Simulation summary

## Zn4SSe3 (P-43m, No. 215), pressure: 2 GPa
HSE06 results
calculated lowest direct band-gap energy E_dir: 2.719 eV

## Sr2MgBN3 (P4/mmm, No. 123)
r²SCANh results
calculated lowest direct band-gap energy E_dir: 1.787 eV

## ScRhZn4 (F-43m), +1.2% uniaxial strain along [001]
HSE06 results
calculated lowest direct band-gap energy E_dir: 0.863 eV

## galena (PbS), (111) plane strained biaxially by +2%, remaining dimensions unchanged
WC results
calculated lowest direct band-gap energy E_dir: 0.397 eV
experimental value: unstrained PbS (rocksalt, Fm-3m): smallest direct gap 0.41 eV (300 K, direct)

## BeInAlTeSe3 (P1, No. 1), pressure: 3 GPa
PBE0 results
calculated lowest direct band-gap energy E_dir: 2.943 eV

## Cd2Zn4S3Se3 (P3m1, No. 156), -0.5% equibiaxial strain in (10-10)
HSE06 results
calculated lowest direct band-gap energy E_dir: 1.730 eV
ΔE vs. the undeformed cell: 0.389 meV/atom
average in-plane stress (σxx + σyy)/2 (tensile > 0): -0.540 GPa

## Na2TlNbO4 (I-42m), -1% biaxial strain in the (001) plane
GAM results
calculated lowest direct band-gap energy E_dir: 3.480 eV

## MgAg2SnSe4 (P-42m, No. 111)
HSE06 results
calculated lowest direct band-gap energy E_dir: 0.944 eV

## Mg2Cd2HgSeTe4 (Cm, No. 8), -1% equibiaxial strain in (010)
HSE06 results
calculated lowest direct band-gap energy E_dir: 1.610 eV
ΔE vs. the undeformed cell: 1.392 meV/atom
average in-plane stress (σxx + σyy)/2 (tensile > 0): -0.668 GPa

## Mg3CdS4 (Cmmm, No. 65)
GW (G₀W₀@PBEsol) results
calculated lowest direct band-gap energy E_dir: 2.807 eV

## ZrSe2 (P63/mmc)
HSE06+D3(BJ) results
calculated lowest direct band-gap energy E_dir: 1.435 eV
experimental value: ZrSe2 (P-3m1): smallest direct gap 1.61 eV

## SnGeSi6 (Pmm2, No. 25)
MVS results
calculated lowest direct band-gap energy E_dir: 0.670 eV

## GaAlB2N4 (Amm2)
r²SCAN results
calculated lowest direct band-gap energy E_dir: 3.708 eV

## MgAg2SnS4 (I-4, No. 82)
r²SCAN results
calculated lowest direct band-gap energy E_dir: 1.260 eV

## GaAl5P6 (P3m1, No. 156)
M06-2X results
calculated lowest direct band-gap energy E_dir: 5.296 eV

## Rb2NaP (P63/mmc), +1.5% biaxial strain in the (0001) plane, other dimensions held
HSE06 results
calculated lowest direct band-gap energy E_dir: 0.764 eV
ΔE vs. the undeformed cell: 2.067 meV/atom
average in-plane stress (σxx + σyy)/2 (tensile > 0): 0.623 GPa